{"formula": "anatase O2Ti", "case": "+2.4% [001] uniaxial strain", "xc": "PBEsol", "lowest ω_opt(Γ) (< 0 if imaginary) [cm^-1]": 143.7}
{"formula": "InGaAl2N4", "sg": "R3m", "xc": "PBE", "a-axis lattice constant [angstrom]": 3.246, "c-axis length [angstrom]": 32.12, "theoretical density [g cm⁻³]": 5.007, "average distance from each atom to its closest neighbor [angstrom]": 1.940}
{"formula": "GeTi", "sg": "P63/mmc, #194", "case": "initialized in the NiAs-type phase", "xc": "LDA", "volume per atom [Å^3/atom]": 16.9}
{"formula": "tetragonal MoSi2", "xc": "PET-OMAD-S (machine-learned potential)", "remark": "without LO-TO splitting", "ω_max(Γ) [cm^-1]": 411, "experimental value": "highest zone-centre phonon 440 cm⁻¹ (Raman scattering)"}
{"formula": "WMo3S2Se6", "sg": "Cm", "case": "-3% biaxial strain in the (100) plane", "xc": "r2SCAN+D3(BJ)", "remark": "doubtful", "electron effective mass m* [mₑ]": 0.48}
{"formula": "Ni4PdPt3Si8", "sg": "Pm, #6", "xc": "PET-OMat-S (machine-learned potential)", "bulk modulus B0 [GPa]": 163}
{"formula": "RbZn4As3", "sg": "P4/mmm", "case": "+1.5% biaxial strain in the (001) plane, other dimensions held", "xc": "r2SCAN", "E(ε) − E(0) [meV per atom]": 3.446, "mean in-plane normal stress in the tension-positive convention [GPa]": 1.588}
{"formula": "ordered Al0.5Sc0.25In0.25N", "sg": "P2/m, #10", "xc": "PBEsol", "remark": "doubtful", "directionally averaged hole effective mass (harmonic mean) [mₑ]": 0.556}
{"formula": "CuAu-type BiNa", "xc": "r2SCAN", "remark": "without LO-TO splitting", "ω_max(Γ) [cm^-1]": 162}
{"formula": "NiRh2", "sg": "P-3m1, #164", "xc": "WC", "DOS within ~0.2 eV of EF [states/eV per atom]": 1.620, "average electron speed at the Fermi level [10⁵ m/s]": 3.430, "spin polarization near EF [%]": -11.59, "maximum site-projected spin moment [μ_B]": 0.359}
{"formula": "AlC2Ta3", "sg": "P63/mmc, #194", "case": "-1.5% [0001] uniaxial strain", "xc": "LDA", "DOS within ~0.4 eV of EF [states/eV per atom]": 0.213, "E(ε) − E(0) [meV per atom]": 3.305, "axial stress under uniaxial loading (tensile positive) [GPa]": -5.117}
{"formula": "rutile MnF2", "sg": "P42/mnm", "xc": "PBE", "maximum site-projected spin moment [μ_B]": 4.155, "experimental value": "ordered moment 5 μB (rutile, for Mn)"}
{"formula": "Hg3STe2", "sg": "P3m1, #156", "case": "+0.75% [0001] uniaxial strain", "xc": "PBEsol", "mean transverse strain ε_trans [%]": -0.241}
{"formula": "CoNi2Pd", "sg": "I-4m2, #119", "xc": "PET-OMat-S (machine-learned potential)", "volume per atom [Å^3/atom]": 12.0}
{"formula": "Cd3MgS6Zn2", "sg": "P3m1, #156", "case": "+2% (0001) biaxial strain", "xc": "PET-OMat-S+D3(BJ) (machine-learned potential)", "E(ε) − E(0) [meV per atom]": 5.756, "mean in-plane normal stress in the tension-positive convention [GPa]": 2.000}
{"formula": "ordered Ta0.25Nb0.75P", "sg": "Cmmm, #65", "xc": "PBE", "volume per atom [Å^3/atom]": 16.3}
{"formula": "Ga3Mg", "sg": "Pm-3m, #221", "case": "at the lattice parameters of LuGa3", "xc": "r2SCAN", "elastic tensor component C44 [GPa]": 13.48, "Poisson's ratio (Hill)": 0.382, "vL (polycrystal) [km s⁻¹]": 3.625, "shear sound speed (polycrystalline) [km s⁻¹]": 1.582, "Debye temperature from elastic wave velocities [K]": 202.4}
{"formula": "O6PbSrZr2", "sg": "I-42m, #121", "case": "+3% (001) biaxial strain", "xc": "PBEsol", "lowest ω_opt(Γ) (< 0 if imaginary) [cm^-1]": -117.8}
{"formula": "Sr2BiNbO6", "sg": "P4/mmm", "xc": "MACE-MPA-0 (machine-learned potential)", "E_form [eV per atom]": -2.41}
{"formula": "MoO6TaV2", "sg": "R3, #146", "xc": "PBE", "remark": "doubtful", "E_form [eV per atom]": -2.09}
{"formula": "Al2As6Ga2InY", "sg": "Cm, #8", "xc": "HSE06@PBE", "calculated minimum direct band gap [eV]": 1.299}
{"formula": "ordered Cd0.5Zn0.5ClBr", "sg": "Cm, #8", "case": "+3% biaxial (100) strain at constant perpendicular cell length", "xc": "PET-MAD-S 1.6+D3(BJ) (machine-learned potential)", "E(ε) − E(0) [meV per atom]": 11.73, "mean in-plane normal stress in the tension-positive convention [GPa]": 2.380}
{"formula": "Mo2N", "sg": "I41/amd, #141", "xc": "PBEsol", "a-axis lattice constant [angstrom]": 4.217, "c-axis length [angstrom]": 7.948, "theoretical density [g cm⁻³]": 9.675, "average distance from each atom to its closest neighbor [angstrom]": 2.075, "experimental value": "a = 4.21, c = 8.06 Å (tetragonal), density 9.3 g/cm³ (β, tetragonal)"}
{"formula": "CoNi2Si6", "sg": "Immm, #71", "case": "-0.5% (001) biaxial strain", "xc": "PBE", "DOS within ~0.2 eV of EF [states/eV per atom]": 0.144}